According to Boltzmann equation in r2SCAN, monazite-type CaSeO4 has a coherence fraction κ_C/(κ_P + κ_C) at room temperature from r2SCAN BTE calculations of 27.80 %, a ratio of κ_L in the most conductive direction to that in the least conductive at room temperature (Boltzmann transport, r²SCAN) of 1.09, a lowest principal lattice thermal conductivity at room temperature from the phonon Boltzmann equation with r2SCAN force constants of 1.59 W/m·K, a mode-averaged phonon linewidth normalized by frequency at room temperature with the r2SCAN meta-GGA of 3.7 % and a r²SCAN-calculated mean κ_ph at room temperature of 1.65 W/m·K.
At the r²SCAN level, Li2HfS3 (C2/m, no. 12) shows a theoretical density of 4.49 g/cm³, a decomposition energy ΔE_d (compound minus competing phases) of -55 meV per atom and a cohesive energy per atom of 4.80 eV atom⁻¹.
At the r²SCAN level, Mn2As (P4/nmm) shows a V/N of 16 A^3/atom. When Mn2As (P4/nmm) is measured, the volume is 14.86 Å³/atom (diffraction).
According to r2SCAN+DMFT at 600 K, Ba3Ir2O9 (R-3c, no. 167) (double counting: following, kelvin: 600) has a share of the density of states projected onto magnetic ions at the poorer gap edge in dynamical mean-field theory (0 if there is no gap or a wide band sets it) of 0.00 %.
At the Boltzmann equation in r2SCAN level, Ca6Al2O (C2/m, no. 12) shows a coherence fraction κ_C/(κ_P + κ_C) at room temperature from r2SCAN BTE calculations of 13.15 % and a mode-averaged phonon linewidth normalized by frequency at room temperature with the r2SCAN meta-GGA of 4.8 %.
At the r²SCAN level, MnSc2O4 (Fd-3m, no. 227) shows a V/N of 12 A^3/atom.
At the r2SCAN+rVV10 with independent particles and HSE06's gap, at 589 nm level, Mg2HgCdS4 (I-42m, no. 121) shows a Δn at 589 nm (for hν < direct E_g) of 0.012 and a refractive index n at 589 nm (below the direct band gap) of 2.36.
According to r2SCAN+DMFT at 600 K with a fixed double counting, paramagnetic, with an assumed rate for phonons, TiFe14Al (Cmmm, no. 65) has an electrical resistivity at 600 K from dynamical mean-field theory of 102 μΩ-cm and a Seebeck coefficient S of the paramagnetic phase at T = 600 K from DMFT of 4 μV/K.